{"formula": "CoFeF4", "sg": "No. 65", "xc": "PBE", "formation energy [eV per atom]": -1.8}
{"formula": "AlGa3O6", "sg": "No. 148", "xc": "LAK", "remark": "doubtful: it includes the strain energy of another functional's geometry", "formation energy [eV per atom]": -2.5}
{"formula": "ZrPtS2Se2", "sg": "No. 10", "xc": "PBE+D3(BJ)", "formation energy [eV per atom]": -0.8}
{"formula": "LiCl", "sg": "No. 139", "measured": "LiCl (cubic, Fm-3m): formation enthalpy = -408.8 kJ/mol (298 K)", "xc": "r2SCAN+D3(BJ)", "formation energy [eV per atom]": -2.1}
{"formula": "Zn3Ge3As4F4", "sg": "No. 44", "xc": "PBE", "formation energy [eV per atom]": -0.7}
{"formula": "orthorhombic perovskite KNbO3", "case": "initial space group Amm2", "measured": "formation enthalpy = -1336 kJ/mol (orthorhombic perovskite, powder, 298 K, oxide melt solution calorimetry with thermochemical cycle)", "xc": "BLYP", "remark": "doubtful: it includes the strain energy of another functional's geometry", "formation energy [eV per atom]": -2.5}
{"formula": "Sr3Os2MnO9", "sg": "No. 63", "xc": "PBE+U", "formation energy [eV per atom]": -2.3}
{"formula": "NbMoS2Se2", "sg": "No. 187", "xc": "PBE", "remark": "doubtful: it includes the strain energy of another functional's geometry", "formation energy [eV per atom]": -0.9}
{"formula": "ScRuNi2O6", "sg": "R3", "xc": "PBEsol", "remark": "not the ground state; doubtful", "formation energy [eV per atom]": -1.6}
{"formula": "Ta3SnS8", "case": "two-dimensional structure", "xc": "r²SCAN", "remark": "doubtful: it includes the strain energy of another functional's geometry", "formation energy [eV per atom]": -0.9}
{"formula": "alpha-CsReO4", "sg": "I41/amd", "measured": "CsReO4 (Pnma): formation enthalpy = -1076 kJ/mol, or -1.859 eV/atom (298 K)", "xc": "PBEsol", "formation energy [eV per atom]": -1.9}
{"formula": "HfZrTi2Si4", "sg": "No. 25", "xc": "MS2", "remark": "doubtful: it includes the strain energy of another functional's geometry", "formation energy [eV per atom]": -0.4}
{"formula": "AlB7P8", "sg": "No. 42", "xc": "r2SCAN+D3(BJ)", "formation energy [eV per atom]": 0.1}
{"formula": "SnGe2Te3", "sg": "C2/m", "xc": "PBE", "formation energy [eV per atom]": -0.1}
{"formula": "Cs2AgTaS4", "sg": "Fddd", "xc": "r²SCAN", "formation energy [eV per atom]": -1.3}
{"formula": "BaCa4Si3", "sg": "No. 123", "xc": "PBE", "formation energy [eV per atom]": -0.4}